Computed values

AsCaRu (P4/nmm, No. 129) by HSE06+D3(BJ) → C33 124.0 GPa, C44 39.25 GPa, Poisson's ratio (Voigt–Reuss–Hill average) 0.269
AlNaS2 (P-3m1, No. 164) by DFT (r2SCAN) → C33 123.7 GPa, C44 31.13 GPa, Poisson's ratio (Voigt–Reuss–Hill average) 0.238, isotropic aggregate VP 6.792 km/s, S-wave velocity of the polycrystalline material 3.984 km/s, Debye temperature from elastic constants 501.6 K
CZr6 (P-31m, No. 162) by DFT (PBEsol) → C33 175.1 GPa, C44 42.01 GPa, Poisson's ratio (Voigt–Reuss–Hill average) 0.304, isotropic aggregate VP 5.133 km/s, S-wave velocity of the polycrystalline material 2.722 km/s, Debye temperature from elastic constants 331.3 K
AsClTe (P3m1, No. 156) by rev-vdW-DF2 → C33 36.88 GPa, C44 16.11 GPa, Poisson's ratio (Voigt–Reuss–Hill average) 0.247
GaBP2 (P-4m2), on the lattice of GaBAs2 by DFT (PBEsol) → C33 153.0 GPa, C44 74.41 GPa, Poisson's ratio (Voigt–Reuss–Hill average) 0.096, isotropic aggregate VP 6.734 km/s, S-wave velocity of the polycrystalline material 4.502 km/s, Debye temperature from elastic constants 560.6 K
AsB2KO6 (R-3, No. 148) by DFT (r2SCAN) → C33 71.29 GPa, C44 23.76 GPa, Poisson's ratio (Voigt–Reuss–Hill average) 0.241, isotropic aggregate VP 6.519 km/s, S-wave velocity of the polycrystalline material 3.810 km/s, Debye temperature from elastic constants 557.7 K
AsKNaRb (P63mc, No. 186) by DFT (PBEsol) → C33 22.18 GPa, C44 9.18 GPa, Poisson's ratio (Voigt–Reuss–Hill average) 0.246, isotropic aggregate VP 3.229 km/s, S-wave velocity of the polycrystalline material 1.874 km/s, Debye temperature from elastic constants 192.0 K
TaV6 (I4/mmm) by DFT (PBEsol) → C33 282.3 GPa, C44 25.36 GPa, Poisson's ratio (Voigt–Reuss–Hill average) 0.411, isotropic aggregate VP 5.414 km/s, S-wave velocity of the polycrystalline material 2.104 km/s, Debye temperature from elastic constants 297.1 K
Ca5Pt2Sn (I4/mcm), on the lattice of Sr5Pt2Sn by DFT (PBEsol) → C33 31.60 GPa, C44 13.90 GPa, Poisson's ratio (Voigt–Reuss–Hill average) 0.217, isotropic aggregate VP 2.815 km/s, S-wave velocity of the polycrystalline material 1.693 km/s, Debye temperature from elastic constants 176.6 K
Hf6HgBi2 (P-62m) by DFT (PBEsol) → C33 148.7 GPa, C44 60.23 GPa, Poisson's ratio (Voigt–Reuss–Hill average) 0.320, isotropic aggregate VP 3.615 km/s, S-wave velocity of the polycrystalline material 1.859 km/s, Debye temperature from elastic constants 220.8 K
GeSnSr2Zn2 (P-6m2, No. 187) by DFT (r2SCAN) → C33 60.36 GPa, C44 31.53 GPa, Poisson's ratio (Voigt–Reuss–Hill average) 0.198, isotropic aggregate VP 4.240 km/s, S-wave velocity of the polycrystalline material 2.602 km/s, Debye temperature from elastic constants 287.1 K
F6HfLi2 (P-31m, No. 162) by DFT (r2SCAN) → C33 129.7 GPa, C44 53.24 GPa, Poisson's ratio (Voigt–Reuss–Hill average) 0.237, isotropic aggregate VP 4.870 km/s, S-wave velocity of the polycrystalline material 2.859 km/s, Debye temperature from elastic constants 426.1 K
Cd2CuGaTe4 (I-42m, No. 121) by hybrid DFT (HSE06) → C33 66.77 GPa, C44 26.02 GPa, Poisson's ratio (Voigt–Reuss–Hill average) 0.306, isotropic aggregate VP 3.461 km/s, S-wave velocity of the polycrystalline material 1.830 km/s, Debye temperature from elastic constants 193.1 K
As2CaTl2 (P63/mmc, No. 194) by DFT (r2SCAN) → C33 79.92 GPa, C44 20.43 GPa, Poisson's ratio (Voigt–Reuss–Hill average) 0.258, isotropic aggregate VP 3.306 km/s, S-wave velocity of the polycrystalline material 1.887 km/s, Debye temperature from elastic constants 204.3 K
Cr2V2W (R-3m, No. 166) by DFT (r2SCAN) → C33 319.5 GPa, C44 116.5 GPa, Poisson's ratio (Voigt–Reuss–Hill average) 0.341, isotropic aggregate VP 6.042 km/s, S-wave velocity of the polycrystalline material 2.967 km/s, Debye temperature from elastic constants 422.2 K
Nb3CrAl2B2 (P3m1), on the lattice of Nb3CrAl2C2 by DFT (r2SCAN) → C33 306.9 GPa, C44 155.9 GPa, Poisson's ratio (Voigt–Reuss–Hill average) 0.246, isotropic aggregate VP 7.649 km/s, S-wave velocity of the polycrystalline material 4.442 km/s, Debye temperature from elastic constants 613.7 K
Ge2HfTaV2 (P4mm, No. 99) by DFT (r2SCAN) → C33 360.1 GPa, C44 81.99 GPa, Poisson's ratio (Voigt–Reuss–Hill average) 0.323
Mg6GaAl (P4/mmm) by DFT (r2SCAN) → C33 77.45 GPa, Poisson's ratio (Voigt–Reuss–Hill average) 0.269, isotropic aggregate VP 5.819 km/s, S-wave velocity of the polycrystalline material 3.274 km/s, Debye temperature from elastic constants 397.8 K
BaSnO3 (R-3) by DFT (PBEsol) → C33 123.1 GPa, C44 34.97 GPa, Poisson's ratio (Voigt–Reuss–Hill average) 0.335, isotropic aggregate VP 4.888 km/s, S-wave velocity of the polycrystalline material 2.434 km/s, Debye temperature from elastic constants 322.6 K [measured: BaSnO3 (Pm-3m): Poisson's ratio = 0.221 (polycrystal, 95% dense, ultrasonic pulse-echo); BaSnO3 (cubic perovskite, Pm-3m): longitudinal speed of sound = 6150 m/s; BaSnO3 (cubic, Pm-3m): transverse speed of sound = 3333 m/s (single crystal, 298 K, flux-grown), Debye temperature = 497 K (single crystal, calorimetric)]
Cl6InTi (R-3, No. 148) by DFT (r2SCAN) → C33 65.88 GPa, C44 28.58 GPa, Poisson's ratio (Voigt–Reuss–Hill average) 0.199, isotropic aggregate VP 4.191 km/s, S-wave velocity of the polycrystalline material 2.569 km/s, Debye temperature from elastic constants 293.6 K
Hf8Ru3Pd (P4/mmm) by DFT (PBEsol) → C33 208.4 GPa, C44 78.84 GPa, Poisson's ratio (Voigt–Reuss–Hill average) 0.297, isotropic aggregate VP 4.281 km/s, S-wave velocity of the polycrystalline material 2.302 km/s, Debye temperature from elastic constants 291.0 K
Ru5Ti3 (P4/mmm, No. 123) by DFT (r2SCAN) → C33 398.8 GPa, C44 103.9 GPa, Poisson's ratio (Voigt–Reuss–Hill average) 0.300, isotropic aggregate VP 6.438 km/s, S-wave velocity of the polycrystalline material 3.442 km/s, Debye temperature from elastic constants 471.4 K
Rh4Zn3Bi (I4/mmm) by DFT (PBEsol) → C33 270.5 GPa, C44 80.64 GPa, Poisson's ratio (Voigt–Reuss–Hill average) 0.330, isotropic aggregate VP 4.882 km/s, S-wave velocity of the polycrystalline material 2.458 km/s, Debye temperature from elastic constants 337.2 K
SrNbB4 (P6/mmm) by DFT (r2SCAN) → C33 360.4 GPa, C44 151.4 GPa, Poisson's ratio (Voigt–Reuss–Hill average) 0.137, isotropic aggregate VP 8.598 km/s, S-wave velocity of the polycrystalline material 5.576 km/s, Debye temperature from elastic constants 814.2 K
O3SnZn (R32, No. 155), constrained to the ZnPbO3 lattice by DFT (r2SCAN) → C33 207.6 GPa, C44 35.82 GPa, Poisson's ratio (Voigt–Reuss–Hill average) 0.351, isotropic aggregate VP 5.129 km/s, S-wave velocity of the polycrystalline material 2.454 km/s, Debye temperature from elastic constants 355.7 K
Co2Ta3 (I4/mmm, No. 139) by DFT (PBEsol) → C33 273.2 GPa, C44 82.44 GPa, Poisson's ratio (Voigt–Reuss–Hill average) 0.365, isotropic aggregate VP 4.563 km/s, S-wave velocity of the polycrystalline material 2.103 km/s, Debye temperature from elastic constants 288.1 K
Cu5Hg (P-62m, No. 189) by BLYP → C33 211.6 GPa, C44 31.15 GPa, Poisson's ratio (Voigt–Reuss–Hill average) 0.385, isotropic aggregate VP 4.090 km/s, S-wave velocity of the polycrystalline material 1.770 km/s, Debye temperature from elastic constants 247.8 K
Cr2NZn (P63/mmc, No. 194) by hybrid DFT (HSE06) → C33 340.3 GPa, C44 121.7 GPa, Poisson's ratio (Voigt–Reuss–Hill average) 0.236, isotropic aggregate VP 7.088 km/s, S-wave velocity of the polycrystalline material 4.167 km/s, Debye temperature from elastic constants 625.9 K
HfNbGaC (P-6m2) by DFT (r2SCAN) → C33 279.8 GPa, C44 128.5 GPa, Poisson's ratio (Voigt–Reuss–Hill average) 0.235, isotropic aggregate VP 5.754 km/s, S-wave velocity of the polycrystalline material 3.385 km/s, Debye temperature from elastic constants 451.0 K
ordered CdSe0.25Te0.75 (P3m1, No. 156) by DFT (PBEsol) → C33 72.08 GPa, C44 11.64 GPa, Poisson's ratio (Voigt–Reuss–Hill average) 0.355, isotropic aggregate VP 3.260 km/s, S-wave velocity of the polycrystalline material 1.544 km/s, Debye temperature from elastic constants 161.7 K
B4MgSn (P6/mmm, No. 191) by DFT (PBEsol) → C33 99.24 GPa, C44 33.22 GPa, Poisson's ratio (Voigt–Reuss–Hill average) 0.263, isotropic aggregate VP 6.639 km/s, S-wave velocity of the polycrystalline material 3.768 km/s, Debye temperature from elastic constants 565.0 K
Ca3SnSe4 (P4/mmm) by vdW-DF-cx → C33 121.8 GPa, C44 20.40 GPa, Poisson's ratio (Voigt–Reuss–Hill average) 0.245, isotropic aggregate VP 4.643 km/s, S-wave velocity of the polycrystalline material 2.700 km/s, Debye temperature from elastic constants 299.7 K